Computed values

Crystal & Space group & Case & Theory & Remark & Result & lab value \\
\hline
InBiSb4Se6Te3 & - & sheet & PBEsol & - & calculated band gap E$_{g}$ 0.63 eV & - \\
RuHfSr$_{2}$O$_{6}$ & I4/m & - & MACE-MPA-0 (machine-learned potential) & without LO-TO splitting & highest Γ-point phonon frequency 730 cm^-1 & - \\
Ga$_{2}$Sc$_{3}$N$_{5}$ & C2/m & - & PET-OMAD-S (machine-learned potential) & - & VRH shear modulus G 130.8 GPa; VRH-averaged elastic modulus E 325.1 GPa & - \\
PtTiSi$_{2}$ & P2$_{1}$/m & +0.75% biaxial strain in the (001) plane & PBEsol & - & lattice constant a 5.591 angstrom; b-axis lattice constant 3.727 angstrom; cell length c 5.914 angstrom; density ρ 8.063 g/cm3; nearest-neighbor distance averaged over all atoms 2.466 angstrom; shortest Ti–neighbor distance in the first coordination shell 2.529 angstrom & - \\
rock-salt AlP & - & - & r2SCAN & - & density of states at the Fermi level 0.299 states/eV per atom; mean Fermi velocity ⟨v$_{F}$⟩ 6.383 10⁵ m/s; VRH shear modulus G 54.75 GPa; VRH-averaged elastic modulus E 140.9 GPa; energy difference ΔE with respect to the wurtzite phase 363.4 meV atom⁻¹; polycrystalline Poisson's ratio ν (Hill average) 0.287 & - \\
AgI & Fm-3m & - & PW91 & - & mean atomic volume 29.0 Å³/atom & AgI (P6mm): volume 34.45 Å³/atom (diffraction) \\
In$_{2}$O$_{3}$ & Pnma & - & r2SCAN & doubtful: it includes the strain energy of another functional's geometry & ΔE relative to Ia-3 230.1 meV atom⁻¹ & - \\
ZnN$_{2}$ & I4/mmm & - & PBE & - & mean density of states in a window of roughly ±0.2 eV centred on E$_{F}$ 0.530 states/eV per atom; mean Fermi velocity ⟨v$_{F}$⟩ 5.737 10⁵ m/s & - \\